CdHgS₂ (P3m1), 4 + 4 superlattice | Stillinger-Weber (force field) | cell volume per atom: 25.0 Å3/atom
Eu₂SeTe (P4/mmm) | r2SCAN+rVV10 | magnetization M: 3.49 μB/atom
GaSbSe₃ (Cc) | GLLB-SC (remark: doubtful) | directionally averaged hole effective mass (harmonic mean): 1.328 m₀
dhcp Pd | GGA-PBE (remark: doubtful) | N(E) within ~0.4 eV of EF: 1.714 states/eV per atom
Sb₂Te₃, nanosheet, two layers, turned 180°, Te over Sb | PBE+D3(BJ) | bilayer binding energy: 0.436 J/m²
PdIrCo₄Pt₂ (P2/m), 1 + 1 superlattice | GGA-PBEsol | N(E) within ~0.4 eV of EF: 1.196 states/eV per atom | spin polarisation near the Fermi level: -48.28 % | largest atomic spin magnetic moment: 1.893 μ_B
ZrTiCl₂F₂ (P3̄m1), 2 + 2 superlattice | GGA-PBEsol | N(E) within ~0.4 eV of EF: 0.759 states/eV per atom | spin polarisation near the Fermi level: 35.26 % | largest atomic spin magnetic moment: 1.035 μ_B
Pb₂GeSn (P4̄m2) | PET-OMAD-S (machine-learned potential) | cell volume per atom: 34.8 Å3/atom
SbNbCS (Imm2) | SevenNet-0 (machine-learned potential) (remark: doubtful: it relaxed to a cell whose proportions differ from the given one's by over 8%) | isotropic shear modulus μ (Hill approximation): 25.65 GPa | Young's modulus (Voigt–Reuss–Hill average): 67.06 GPa | maximum phonon frequency at Γ (simulation cell): 475.3 1/cm
PbI₂, nanosheet, two layers, turned 180°, I over a deeper I | PBE+D3(BJ) | calculated band gap Eg: 2.45 eV
Pd₂GeSi (Pmc2₁) | revPBE | N(E) within ~0.4 eV of EF: 0.267 states/eV per atom
SrCaN (P2/m), 1 + 1 superlattice | optB88-vdW | E_f: -0.83 eV atom⁻¹
TiSe2, sheet | r2SCAN+D3(BJ) (remark: doubtful) | work function φ: 5.40 eV
Cd₄TeSSe₂ (P3m1), 1 + 1 superlattice | r²SCAN | E_f: -0.69 eV atom⁻¹
InGaN2 (P3m1) | MACE-MPA-0+D3(BJ) (machine-learned potential) | cell volume per atom: 13.5 Å3/atom
Mo₂Co₃Pt₃ (P4̄m2) | SevenNet-l3i5 (machine-learned potential) | E_f: -0.11 eV atom⁻¹
VSnSe2S2 (Pm), 1 + 1 superlattice | PBE+D3(BJ) | magnetization M: 0.13 μB/atom
MgZnCd₂O₄ (P4/mmm), 1 + 1 superlattice | SevenNet-0 (machine-learned potential) | C44: 57.54 GPa | Poisson's ratio (Voigt–Reuss–Hill average): 0.354 | vL (polycrystal): 5.784 km/s | polycrystalline transverse sound velocity: 2.750 km/s | Debye temperature from elastic constants: 401.7 K
LaGe₂ (P6/mmm) | LDA | D_calc: 6.936 g/cm3 | mean nearest-neighbour distance: 2.764 Å | lattice constant a: 4.360 Å | lattice constant c: 4.133 Å | mean interatomic distance between lanthanum and its 12 nearest neighbouring atoms: 3.257 Å [measured: LaGe2 (α-ThSi2 type, I41/amd): density 7.059 g/cm³ (pycnometric)]
Ga₂AlInN₂As₂ (P3m1), 1 + 1 superlattice | GGA-PBE | E_f: 0.00 eV atom⁻¹
Bi2Te2Se, sheet, two layers, turned 180°, Te over Te | HSE06 | calculated minimum vertical band gap: 1.275 eV
LiSbSe2 (Pmmn) | r²SCAN | lattice constant a: 4.036 Å | lattice parameter b: 5.638 Å | lattice constant c: 8.234 Å | D_calc: 5.080 g/cm3 | mean nearest-neighbour distance: 2.735 Å | mean interatomic distance between lithium and its 6 nearest neighbouring atoms: 2.848 Å
In₂AlGaSSe₃ (P3m1), 2 + 2 superlattice | PBE+D3(BJ) | directionally averaged hole effective mass (harmonic mean): 0.281 m₀
PdPtBiSn (P3m1), 1 + 1 superlattice | PET-OMAD-S (machine-learned potential) | E_f: -0.42 eV atom⁻¹
ferroelectric LiTaO₃ (R3c) | PET-OMat-S (machine-learned potential) | cell volume per atom: 10.8 Å3/atom [measured: volume 10.56 Å³/atom (diffraction)]
CdHgSe₂ (P3m1), 2 + 2 superlattice | rSCAN (remark: doubtful: so small a gap may close between the k-points) | calculated band gap Eg: 0.08 eV
Bi4O4TeS (P4/mmm), 1 + 1 superlattice | PBE+D3 (remark: doubtful: it includes the strain energy of another functional's geometry) | E_f: -0.95 eV atom⁻¹
Rb₄KNaAu₂O₂ (P4/mmm), 2 + 2 superlattice | GGA-PBEsol | cell volume per atom: 29.6 Å3/atom
AlInGa2Sb4 (P3m1), 1 + 1 superlattice | GGA-PBEsol | E_f: -0.08 eV atom⁻¹
cubic BaF₂ | GGA-PBE | lattice constant a: 6.269 Å | D_calc: 4.727 g/cm3 | mean nearest-neighbour distance: 2.715 Å | mean interatomic distance between barium and its 8 nearest neighbouring atoms: 2.715 Å [measured: a = 6.187 Å (fluorite type), density 4.89 g/cm³ (fluorite, single crystal)]
RuNiGeSi (Pm) | LDA | cell volume per atom: 13.0 Å3/atom
MgSn₂Br₆ (P3̄1m) | LDA | directionally averaged hole effective mass (harmonic mean): 0.453 m₀